Computed values

β-TeO2, (001)-plane biaxial strain: -1.5% by rev-vdW-DF2 => V/N 15 Å^3/atom [measured: unstrained TeO2 (Pbca): volume 15.36 Å³/atom (diffraction)]
Ca2HfTiO6 in I4/m, +2.4% uniaxial strain along [100] by PBEsol+U => V/N 12 Å^3/atom
orthorhombic MnFeSn in Pnma, #62 by hybrid DFT (HSE06) (remark: doubtful) => V/N 17 Å^3/atom
B2 RhGa by rSCAN => V/N 14 Å^3/atom [measured: volume 13.55 Å³/atom (diffraction)]
hexagonal Hf2N2Se in P63/mmc, #194 by DFT (r2SCAN) => V/N 15 Å^3/atom
trigonal ordered Si0.5Sn0.5 in P3m1, #156 by DFT (LDA) => V/N 26 Å^3/atom
rhombohedral Ba6Ni5Se15 in R32, #155 by DFT (PBEsol) => V/N 24 Å^3/atom
rhombohedral Zr2Au2C in R-3m, #166 by vdW-DF3-opt2 => V/N 17 Å^3/atom